Computed values

| Compound | Space group | System | Functional | Remark | Result | observed |
|---|---|---|---|---|---|---|
| Zr2HfGeO8 | No. 8 | - | DFT (LDA) | doubtful: it includes the strain energy of another functional's geometry | enthalpy of formation -3.29 eV/atom | - |
| Ti2ZrHfO8 | No. 8 | -1% [010] uniaxial strain | hybrid DFT (HSE06) | - | calculated electronic band gap 5.07 eV | - |
| ordered Zr0.25Ti0.75Si | No. 6 | -1% [010] uniaxial strain | DFT-PBE | - | lattice constant a 5.107 Å; lattice constant b 3.652 Å; lattice constant c 6.705 Å; mass per unit volume 4.610 g cm⁻³; average nearest-neighbour interatomic distance 2.512 Å; minimum first-shell distance around Ti 2.567 Å | - |
| Cd6S5Se | P3m1 | - | MACE-MPA-0 (machine-learned potential) | - | Voigt–Reuss–Hill shear modulus 14.01 GPa; Hill-averaged Young's modulus 38.36 GPa; single-crystal elastic constant C11 68.28 GPa; single-crystal elastic constant C12 43.35 GPa; single-crystal elastic constant C13 33.57 GPa; single-crystal elastic constant C33 81.77 GPa | - |
| α-molybdenum monoboride | - | -2.4% biaxial strain parallel to (001), zero out-of-plane strain | DFT (LDA) | doubtful: the average over energy may be far from the value at the Fermi level itself, and can even change the other way | D(E) averaged from about 0.2 eV below to about 0.2 eV above E_F 0.302 states/eV per atom | - |
| MgCdHg2Se4 | Pmm2 | - | HSE06@PBE | - | calculated minimum direct energy gap 1.001 eV | - |
| Ag | Fm-3m | - | revPBE | - | V/N 18.5 Å3/atom | volume 16.87 Å³/atom (diffraction) |
| Ga3P2As | No. 44 | - | r2SCAN+D3(BJ) | - | calculated electronic band gap 1.77 eV | - |